Simulation summary

Compound; Space group; Theory; Remark; Result; observed
Fe₃NaO₅; Cmcm, no. 63; r2SCAN+U; -; theoretical direct gap E_g^dir 1.59 eV; -
Al₅Sb₃Te₃; Pmm2, no. 25; HSE; -; theoretical direct gap E_g^dir 1.57 eV; -
β-GaNaO₂; -; HSE; -; theoretical direct gap E_g^dir 4.66 eV; -
Lu₃O₇Sb; Cmcm, no. 63; HSE; -; "theoretical direct gap E_g^dir 4.87 eV; theoretical E_gap with SO coupling 4.57 eV"; -
DAG (Al₅Dy₃O₁₂); -; HSEsol; 4f levels left out; "theoretical direct gap E_g^dir 6.15 eV; theoretical E_gap with SO coupling 6.12 eV"; -
Sb₂Te₃; Pnma, no. 62; HSE06+D3; -; "theoretical direct gap E_g^dir 0.91 eV; theoretical E_gap with SO coupling 0.54 eV; theoretical density 6.81 g/cc; decomposition energy ΔE_d (compound minus competing phases) 34 meV/atom"; Sb2Te3 (rhombohedral, R-3m): band gap 0.3 eV, density 6.5 g/cm³
Ge₂SeTe; R3m, no. 160; HSE; -; "theoretical direct gap E_g^dir 0.90 eV; theoretical E_gap with SO coupling 0.64 eV"; -
Ba2Zn2(AsO4)2(TeO3); P21/c; HSE; -; theoretical direct gap E_g^dir 5.40 eV; -
Ba₂F₂Fe₂OS₂; I4/mmm, no. 139; HSE; -; "theoretical direct gap E_g^dir 3.20 eV; theoretical E_gap with SO coupling 3.18 eV"; -
CaO₂V; R3̄m, no. 166; HSE; -; theoretical direct gap E_g^dir 3.29 eV; -
Ga4GeSb2Te; I-4; HSE; -; theoretical direct gap E_g^dir 1.00 eV; -
chalcopyrite AgGaSe₂; -; HSE; -; theoretical direct gap E_g^dir 1.44 eV; band gap 1.7 eV (optical absorption edge)
CaHN; I4mm, no. 107; HSE; -; theoretical direct gap E_g^dir 3.48 eV; -
BrH₂NdO₂; P2₁/m, no. 11; HSE; 4f levels left out; "theoretical direct gap E_g^dir 5.43 eV; theoretical E_gap with SO coupling 5.29 eV"; -
Sb₂Se₂Te; R3m, no. 160; HSE; -; "theoretical direct gap E_g^dir 0.50 eV; theoretical E_gap with SO coupling 0.16 eV"; -
SSe₃Zn₄; R3m, no. 160; HSE; -; "theoretical direct gap E_g^dir 2.53 eV; theoretical E_gap with SO coupling 2.40 eV"; -
AsCsTe₂; P2₁/c, no. 14; HSE; -; theoretical direct gap E_g^dir 1.16 eV; -
CdFHO; Pmn2₁, no. 31; HSE06+D3; -; "theoretical direct gap E_g^dir 3.84 eV; theoretical E_gap with SO coupling 3.79 eV; theoretical density 5.42 g/cc; decomposition energy ΔE_d (compound minus competing phases) 9 meV/atom"; -
scheelite-type Mo₂NaO₈Y; I4̄, no. 82; HSE; -; "theoretical direct gap E_g^dir 4.69 eV; theoretical E_gap with SO coupling 4.66 eV"; -
As₃SbSe₆; P1̄, no. 2; r2SCAN+rVV10; -; theoretical direct gap E_g^dir 1.62 eV; -
O₄SeSr; I4₁/a, no. 88; HSE; -; theoretical direct gap E_g^dir 5.95 eV; -
Al2SeO6; Pnnm; HSE; -; "theoretical direct gap E_g^dir 5.08 eV; theoretical density 4.51 g/cc; decomposition energy ΔE_d (compound minus competing phases) 53 meV/atom"; -
Ba₂In₅P₅; Pnma, no. 62; HSE; -; "theoretical direct gap E_g^dir 0.86 eV; theoretical E_gap with SO coupling 0.86 eV"; -
Cu₂In₂S₃Se; C2, no. 5; HSE; -; "theoretical direct gap E_g^dir 1.18 eV; theoretical E_gap with SO coupling 1.17 eV; theoretical density 4.94 g/cc; decomposition energy ΔE_d (compound minus competing phases) 4 meV/atom"; "CuInS1.5Se0.5 (alloy, I-42d): band gap 1.3 eV (film, spray pyrolysis); CuInSe0.5S1.5 (alloy, I-42d): band gap 1.33 eV (film, 295 K, optical transmission)"